Li3SbSe4 [Pmn21] by r2SCAN+rVV10 => volumetric mass density 3.81 g/cc, E_compound − E_competing phases 12 meV/atom, atomisation energy per atom 3.19 eV/atom
trigonal Cs₂La₂S₃(0001) surface [P3̄m1] by r2SCAN+rVV10 => surface energy σ 0.2 J m-2
monoclinic Hf₄N₁₂TaZr₇ [C2/m] by r²SCAN => magnetic moment 0.0 Bohr magnetons per atom
Zr3Re5Be [R-3] by r²SCAN => magnetic moment 0.0 Bohr magnetons per atom
Li6Hf2TiN6 [P-31m] by r²SCAN => mean atomic volume 10 A^3/atom
hexagonal AlB₃MgO₉Sr₂ [P6₃/m] by r²SCAN => volumetric mass density 4.08 g/cc, E_compound − E_competing phases 215 meV/atom, atomisation energy per atom 6.14 eV/atom
monoclinic Ag₅AuBiCs₁₂Se₂Ta₅Te₂₂ [C2] by r2SCAN+rVV10 => volumetric mass density 5.57 g/cc, E_compound − E_competing phases 35 meV/atom, atomisation energy per atom 3.55 eV/atom
triclinic Bi₂Cl₂Lu₂O₉Te₂ [P1] by r2SCAN+U => volumetric mass density 7.35 g/cc, E_compound − E_competing phases 61 meV/atom
NaSnN [P63mc] by r2SCAN+rVV10 => shear modulus G 26 GPa, Young's modulus 69 GPa
monoclinic Cu₃Ir₈Li₄Sb₄Sc₃Sn₆Zr₇ [Pm] by r²SCAN => shear modulus G 70 GPa, Young's modulus 179 GPa
tetragonal AlGeNa [P4/nmm] by r²SCAN => E_f -0.3 eV/atom
triclinic CuMg₈Mn₇O₂₄ [P1̄] by r2SCAN+U => E_f -2.3 eV/atom
rhombohedral BaHf₃N₄ [R3̄m] by r²SCAN => magnetic moment 0.0 Bohr magnetons per atom
rhombohedral MgSi₂Te₆Y [R3] by r2SCAN+rVV10 => volumetric mass density 5.02 g/cc, atomisation energy per atom 3.70 eV/atom, electronic DOS g(E_F) 0.86 per eV per atom
triclinic AsCd₁₁GdO₈S₃ [P1] by r²SCAN => mean atomic volume 19 A^3/atom
orthorhombic BeMg₂Te₃ [Cmc2₁] by r2SCAN+rVV10 => bulk modulus 45 GPa
TcHg7GeAs6P6 [R3], (01-15) surface by r2SCAN+rVV10 (remark: perhaps lowered by a distortion) => surface energy σ 0.3 J m-2
Li29MgZnO(CN2)15(NH2) [Cm] by r²SCAN => magnetic moment 0.0 Bohr magnetons per atom
CsCdAl2P3 [Ama2] by r²SCAN => mean atomic volume 24 A^3/atom
NaAlO2 [Cm] by r²SCAN => E_f -2.8 eV/atom [experiment: NaAlO2 (Pna21): formation enthalpy = -273 kcal/mol, or -2.96 eV/atom (298 K)]
CrV2O5 [Cmcm] by r²SCAN => largest site-resolved magnetic moment 2.33 μB, saturation magnetisation μ_0M_s 0.80 T, absolute value of the spin polarization at E_F 100 %, E(lowest non-FM order) − E(FM) 9 meV per magnetic atom
monoclinic BiCo₃Sn₂TaVZr(310) surface [Cm], without spin polarization by r²SCAN (remark: may be polar) => surface energy σ 2.1 J m-2
tetragonal InPO₄ (indium(III) phosphate) [I4₁/a] by r²SCAN => mean atomic volume 10 A^3/atom [experiment: InPO4 (Cmcm): volume = 11.75 Å³/atom (diffraction)]
tetragonal Al₂As₄GeMg [I4̄] by r2SCAN+rVV10 => E_f -0.4 eV/atom